Simulation summary

revPBE predicts that Cd3SSe2 in I-4m2 has a calculated electronic band gap of 0.8 eV. PBE+D3(BJ) predicts that germanium substituting for gallium (GeGa) (next to 1 In and 3 Se) in InGa3Se3S in P3m1 (1 in 12) has an energy of substitution of 1.5 eV. r2SCAN+rVV10 gives a sheet of BiSbSeTe2 in P21/m (3 layers) a valence band maximum below the vacuum level of 5.0 eV. PBE+rVV10L gives nitrogen substituting for carbon (N_C) in 211 MAX phase vanadium aluminum carbide (1 in 8) (remark: doubtful: it includes the strain energy of another functional's geometry) an energy of substitution of -1.3 eV. r2SCAN predicts that zirconium substituting for niobium (ZrNb) in ScTaNb2Re2 in Imm2 (25% Zr) has a density of states N(E) averaged over approximately EF ± 0.4 eV of 0.532 states/eV per atom. PBE predicts that antimony substituting for arsenic (SbAs) (next to 4 Ga) in InGa2AlAs4 in R3m (1 in 16) has a lattice parameter a of 4.162 Å, a c of 40.83 Å, an average of the 4 shortest interatomic distances from the doping site of 2.635 Å and a volume change per atom of 1.572 %. LDA gives iron substituting for molybdenum (FeMo) in WMoS4 in P-6m2 (1 in 4) a total spin moment ms of the cell of 2 μB and a maximum spin magnetic moment on a single atom of 1.638 μB. PBEsol gives the (11-20) surface plane of CdHgSSe in R3m (4.2 Å film) a valence band maximum below the vacuum level of 5.6 eV. PBE predicts that Ba3SrSi8 in R32 has an average volume per atom of 25 Å³ per atom. rev-vdW-DF2 gives Ni2Cl3Br in C2/m an average volume per atom of 21 Å³ per atom. PET-OMAD-S (machine-learned potential) predicts that the (100) surface plane of LaPd2Ge2 in I4/mmm (8.7 Å film) has an E_surf of 1.1 J m⁻². LDA gives a 2D form of PbCdTe2 in P6_3mc (3 layers) (remark: doubtful) a work function Φ of 3.2 eV. LDA predicts that K2Bi2SnS6 in P-31m has a ΔEf of -0.8 eV/atom. r2SCAN predicts that GeSi3C in Cm (remark: doubtful: it includes the strain energy of another functional's geometry) has a ΔEf of 0.2 eV/atom. PBEsol predicts that Ga3AlIn2N6 in P31m has an average volume per atom of 12 Å³ per atom. PET-MAD-S 1.6 (machine-learned potential) gives SnGe3Si2N8 in Pm a θD from the mean sound velocity of 587.4 K. r2SCAN+D3(BJ) predicts that TiBrCl3 in P1 has a ΔEf of -1.8 eV/atom. PBE predicts that the (100) surface plane of RuPdGe2 in P2_1 (14.7 Å film) (remark: doubtful) has a work function Φ of 4.4 eV. optB88-vdW predicts that silicon substituting for indium (SiIn) in Sc3In2N5 in R-3m (1 in 6) has a calculated max. energy gap near EF of 1.141 eV and a calculated energy separation between the highest filled and lowest empty states of 0.000 eV. PBE predicts that Bi substituting for Re in PbRe2O6 in R-3m (1 in 6) (remark: doubtful) has an energy of substitution of 1.3 eV. PBE predicts that cadmium substituting for gallium (CdGa) in CuAu-ordered InGaSb2 (1 in 8) has a lattice parameter a of 4.561 Å, a c of 6.447 Å, an average of the 4 shortest interatomic distances from the doping site of 2.833 Å and a volume change per atom of 0.824 %. PBE+D3(BJ) predicts that Cs2CdCl2F2 in I4/mmm has an average volume per atom of 29 Å³ per atom. vdW-DF-cx gives a thin (100)-oriented layer of barium monosilicide (about 7 Å thick, with Ca for the outermost Ba) a work function Φ of 2.8 eV. PBEsol gives Mg4SnGeSi2N8 in P1 a harmonic average of the effective mass of holes over crystal directions of 1.930 m0 and a mixing enthalpy with respect to Pc Mg2GeSiN4 and Pc Mg2SnSiN4 of 7.863 meV/atom. PET-OMAD-S (machine-learned potential) gives cadmium substituting for tin (CdSn) in Ni4AuCuSn2 in R-3m (1 in 8) an energy of substitution of 0.7 eV. PBEsol predicts that Mg2HfSiAs4 in I-4 has a harmonic average of the effective mass of holes over crystal directions of 1.367 m0, a Voigt–Reuss–Hill shear modulus of 14.55 GPa, a Young's modulus (Voigt–Reuss–Hill average) of 40.38 GPa, a highest phonon frequency at q = 0 for the cell used in the calculation of 370.4 cm^-1, a mixing enthalpy with respect to I-42d MgSiAs2 and I-42d MgHfAs2 of 34.45 meV/atom and a ν (Hill average) of 0.387. PBE gives Hg substituting for In in Fe2Co4InSb in R-3m (1 in 4) (remark: doubtful) a density of states N(E) averaged over approximately EF ± 0.4 eV of 0.664 states/eV per atom and a near-EF spin polarization of -44.78 %. r2SCAN+rVV10 predicts that a 2D form of Hf2ZrS6 in R-3 (1 layer) has a valence band maximum below the vacuum level of 6.7 eV. PBEsol gives aluminum substituting for silicon (AlSi) in β-silicon nitride (1 in 12) an energy of substitution of 1.5 eV. PBE gives a neutral arsenic monovacancy (VAs) (next to 1 Al and 3 Ga) in Ga2AlAs3 in Cm (30-atom cell) (remark: doubtful: the moment doesn't fit the electron count, so bands are partly filled on this k-mesh) a total spin moment ms of the cell of 0.744 μB and a maximum spin magnetic moment on a single atom of 0.089 μB. r2SCAN gives the (11-20) surface plane of InGaAsBi in R3m (6.6 Å film) an E_surf of 0.5 J m⁻². HSE06 gives the (11-20) surface plane of wurtzite zinc telluride in P6_3mc (10.9 Å film) a calculated electronic band gap of 2.7 eV. Experimentally, ZnTe (P63mc) has an optical gap of 3.13 eV (nanostructure, 1.5 nm, (11-20) face, UV-Vis absorption).